Hg3Mn3Se4Te2 (#156)
functional: DFT-LDA
remark: not the ground state; doubtful: it includes the strain energy of another functional's geometry
heat of formation: 0.1 eV per atom

Cs2Rb2AuI3 (#65)
functional: PET-MAD-S 1.6+D3(BJ) (machine-learned potential)
volume per atom: 50 A^3/atom

Mn2CoAl (F-43m), +1% uniaxial strain along [001], other dimensions held
functional: WC
calculated band gap E_g: 0.0 eV

BaYSe2F (#123)
functional: HSE06 hybrid DFT
calculated minimum vertical band gap: 2.703 eV

chalcopyrite ZnGeAs2 (I-42d), +2.4% biaxial strain in the (001) plane
functional: r2SCAN meta-GGA
lattice constant a: 5.809 Å
c-axis lattice parameter: 10.95 Å
mass density: 5.174 g cm⁻³
average nearest-neighbor distance: 2.463 Å
shortest bond length from Ge to its first coordination sphere: 2.458 Å
largest Ge–ligand distance in the first coordination shell: 2.458 Å
experiment: unstrained ZnGeAs2 (I-42d): a = 5.671, c = 11.153 Å (experimental value quoted from earlier work); unstrained ZnGeAs2 (chalcopyrite, I-42d): density = 5.32 g/cm³

Ta2Nb7 (#12)
functional: DFT (PBEsol)
electronic density of states near the Fermi level (within about 0.4 eV): 1.378 states/eV per atom

BaCuSnGe2 (#107)
functional: HISS
volume per atom: 23 A^3/atom

ScGaN2 (#8), uniaxially strained by +1% along [010]
functional: DD-r²SCANH
calculated band gap E_g: 3.3 eV